magnesium tin nitride in I-42d; DFT-HSE06; calculated minimum direct energy gap: 2.252 eV; vs experiment: MgSnN2 (alloy, Fm-3m): band gap 2.3 eV